Calculated properties

Q: What does r²SCAN give for Cu2 Si2 U1 (space group P4/nmm)?
A: The net magnetization is 0.5 μB/atom.
As measured, Cu2 Si2 U1 (I4/mmm) has a net moment of 0.35 μB/atom (at 2 K, by magnetisation measurements, on a single crystal).

Task: estimate the LDA result for Mn2 Ni5 Sb1 (space group I4/mmm).
Answer: net magnetization 0.0 μB/atom

Q: What does GGA-PBEsol give for Cr1 Ga1 (space group Pm-3m) (-1.6% uniaxial strain along [111])?
A: The net magnetization is 0.0 μB/atom.

Task: estimate the GGA-PBEsol result for Al4 Pt2 V1 (space group R-3m) (+3% uniaxial strain along [1-100]) (remark: not the ground state).
Answer: net magnetization 0.0 μB/atom

Q: What does MS-B86bl give for Co2FeNi6 (space group C2/m)?
A: The net magnetization is 1.2 μB/atom.

Task: estimate the r²SCAN result for Al3 Pd2 U1 (space group P6/mmm) (remark: not the ground state).
Answer: net magnetization 0.4 μB/atom

Task: estimate the r²SCAN result for Co1 Pt4 (space group I4/mmm) (spins alternating (110) planes).
Answer: net magnetization 0.0 μB/atom

Task: estimate the HSE result for Fe7 Nb6 (space group R-3m) (at 4 GPa).
Answer: net magnetization 1.2 μB/atom

Task: estimate the rVV10 result for Cd2 Fe1 Rh4 Zn1 (space group P4/mmm) (remark: not the ground state).
Answer: net magnetization 0.6 μB/atom

Task: estimate the GGA-PBEsol result for Ni3Fe (space group P63/mmc).
Answer: net magnetization 1.1 μB/atom
Experimentally, Fe0.25Ni0.75 (Pm-3m) has a saturation moment per atom of 1.22 μB (single crystal, 300 K, atomically ordered, volume magnetization).

Q: What does AM05 give for W2Co3Cu (space group R-3m) (on the lattice of Nb2Co3Cu)?
A: The net magnetization is 0.3 μB/atom.

Task: estimate the LDA+SOC result for Co3Ir2Si5 (space group P4/mmm).
Answer: net magnetization 0.1 μB/atom